First-principles data

compound; symmetry; case; theory; remark; result; measured
Ba4Cd4SiGe3; I4mm, tetragonal; -; HSE06; -; volume 29.1 Å3/atom; -
K3Ag3Sb2; R-3m, rhombohedral; -; HLE16; -; directional harmonic mean hole mass ⟨1/mh*⟩⁻¹ 0.925 mₑ; -
Ba2AgAuO4; C2/m, monoclinic; -; PBEsol; -; "length of lattice vector a 7.578 angstrom; lattice parameter b 9.664 angstrom; c-axis lattice parameter 3.797 angstrom; mass density 7.687 g cm⁻³; average nearest-neighbor distance 2.190 angstrom; β (conventional cell) 90.79 degrees"; -
Ba2SrCaAg; P4/mmm, tetragonal; -; PET-OMat-S (machine-learned potential); -; incompressibility 14 GPa; -
MgNiO2; Pmmm, orthorhombic; uniaxial ε_[001] = -4.5%, ε⊥ = 0; mBJ; -; highest spin magnetic moment among all atomic sites 1.705 μ_B; -
MgV2S4; C2/m, monoclinic; keeping the MgV2Se4 lattice; HSE06; -; net magnetic moment μ 0.57 μB/atom; -
ilmenite-type MgSnO3; R-3, rhombohedral; -; PET-OMAD-S (machine-learned potential); -; "c44 71.04 GPa; maximum zone-centre vibrational frequency of the computational cell 609.8 cm^-1; νH 0.281; longitudinal acoustic velocity (polycrystalline average) 6.687 km s⁻¹; transverse wave speed cT in a polycrystalline solid 3.693 km s⁻¹; elastic Debye temperature θD 545.3 K"; -
ZrWIr6; P4/mmm, tetragonal; keeping the TaWIr6 lattice; PBEsol; -; D(E) averaged from about 0.2 eV below to about 0.2 eV above EF 0.372 states/eV per atom; -
davemaoite (CaSiO3); Pm-3m, cubic; -; TM; -; volume 9.2 Å3/atom; CaSiO3 (P-1): volume = 13.23 Å³/atom (diffraction)
Fr2MnCdBrCl5; Cm, monoclinic; -; r²SCAN; -; "maximum zone-centre vibrational frequency of the computational cell 251.7 cm^-1; highest spin magnetic moment among all atomic sites 4.565 μ_B; formation energy referenced to the Amm2 phases of Fr2Mn2BrCl5 and Fr2Cd2BrCl5 1.129 meV per atom"; -
CdI2-type HfS2; -; uniaxial strain ε = +1.2% along [1-100]; rev-vdW-DF2; without LO-TO splitting; highest optical phonon frequency at Γ 325 cm^-1; unstrained HfS2 (P-3m1): highest zone-centre phonon = 338 cm⁻¹ (Raman at room temperature)
KLaF4; P4/mmm; -; HSE06; -; computed Eg (direct) 9.405 eV; -
Ge2PN3; P2_1, monoclinic; -; PBEsol; doubtful: it relaxed to a cell whose proportions differ from the given one's by over 8%; incompressibility 84 GPa; -
AgScGa; P6_3/mmc, hexagonal; -; LDA; doubtful: it includes the strain energy of another functional's geometry; formation enthalpy -0.39 eV atom⁻¹; -
Cu2Ga2Se3S; C2; at 4 GPa; HSE06; doubtful: two programs disagree under PBEsol; longest S–X distance (X = first-shell neighbor) 2.285 angstrom; -
K2TlAsBr6; R3, rhombohedral; -; HSE06; -; computed energy gap 2.34 eV; -
HfNbPd; P4/nmm, tetragonal; -; r²SCAN; -; "mass density 11.55 g cm⁻³; average nearest-neighbor distance 2.759 angstrom; length of lattice vector a 3.416 angstrom; c-axis lattice parameter 9.310 angstrom; average Pd-site bond length (14 nearest neighbors) 3.030 angstrom"; -
In2Ga2N3As; Pmm2, orthorhombic; +2.4% biaxial strain parallel to (010); PET-OMAD-S (machine-learned potential); -; volume 16.2 Å3/atom; -
LiSrCuF6; P312, trigonal; -; PBEsol; -; formation enthalpy -2.60 eV atom⁻¹; -
Cs3Bi2Br9 perovskite; -; biaxially strained by +3% in the (0001) plane, cell otherwise fixed; GW (G₀W₀@r²SCAN); -; computed energy gap 4.33 eV; unstrained Cs3Bi2Br9 (layered vacancy-ordered triple perovskite, P-3m1): optical gap = 2.58 eV (powder, 300 K, diffuse reflectance)
Ti2RhPtIn2; P-6m2, hexagonal; -; HSE06; -; "c33 300.7 GPa; c44 17.31 GPa; νH 0.389; longitudinal acoustic velocity (polycrystalline average) 4.505 km s⁻¹; transverse wave speed cT in a polycrystalline solid 1.917 km s⁻¹; elastic Debye temperature θD 251.8 K"; -
RbNaLi2Se2; P4mm; -; TASK; -; electron effective mass 0.38 mₑ; -
CdHg3Te4; R3m, rhombohedral; under an applied pressure of 1 GPa; HISS; -; computed energy gap 0.61 eV; -
Ba2NCl; R-3m, rhombohedral; -; r²SCAN; without LO-TO splitting; highest optical phonon frequency at Γ 363 cm^-1; -
PdSb2; Pnnm; -; PET-MAD-S 1.6 (machine-learned potential); without LO-TO splitting; highest optical phonon frequency at Γ 195 cm^-1; -
ZnSc4Zr; P4/mmm, tetragonal; -; r²SCAN; -; room-temperature resistivity 86.6 μΩ cm; -
MgYScPt2; I-4m2, tetragonal; +1.5% biaxial strain parallel to (001); TM; -; volume 20.8 Å3/atom; -
Sc2PdAg; Fm-3m, cubic; -; HSE06; -; lowest ω_opt(Γ) (< 0 if imaginary) 62.73 cm^-1; -
ZrHf2S2Se4; C2; -; rVV10; -; volume 25.0 Å3/atom; -
Mg2Cd2STe3; Pmm2, orthorhombic; -; MACE-MPA-0 (machine-learned potential); without LO-TO splitting; highest optical phonon frequency at Γ 295 cm^-1; -
Cs2SnBrCl3I2; Fmm2, orthorhombic; -; r²SCAN+D3(BJ)-ATM+SOC; -; formation enthalpy -1.62 eV atom⁻¹; -
Mg2Cd2HgSeTe4; Cm; -3% biaxial strain in the (010) plane, other dimensions held; PBEsol; without LO-TO splitting; highest optical phonon frequency at Γ 307 cm^-1; -